formula & space group & method & V/N [Å^3/atom] & experiment \\
\hline
Cr2SiO4 (chromium(II) orthosilicate) & Fddd & r²SCANh & 10.9 & volume 10.89 Å³/atom (diffraction) \\
GeIr2O6 & P-421m & r2SCAN & 10.2 & - \\
Al5 Fe1 Rh1 Ru2 & Cmcm & r2SCAN & 13.3 & - \\
BaTi2O4 & Amm2 & r²SCAN+U & 12.6 & - \\
Ni1 Pt2 Zn1 & P4/mmm & r2SCAN & 13.6 & - \\
Mn3 N3 Ti1 & P4/nmm & r2SCAN & 10.3 & - \\
TlGaSe2 & I-4m2 & r²SCAN+rVV10 & 25.8 & TlGaSe2 (I4/mcm): volume 26.01 Å³/atom (diffraction) \\
nitronium nitrate (dinitrogen pentoxide) & P63/mmc & r²SCAN+rVV10 & 11.3 & volume 11.89 Å³/atom (diffraction) \\
Bi1 Ga1 O3 & Pmc21 & r2SCAN & 13.0 & - \\
Al2 Co2 Mn2 Si2 Sr1 & P4mm & r2SCAN & 15.3 & - \\
Ge2 Nb1 O6 & C2/c & r2SCAN & 10.8 & - \\
Al9 Fe6 Ge1 & P4mm & PBEsol & 12.2 & - \\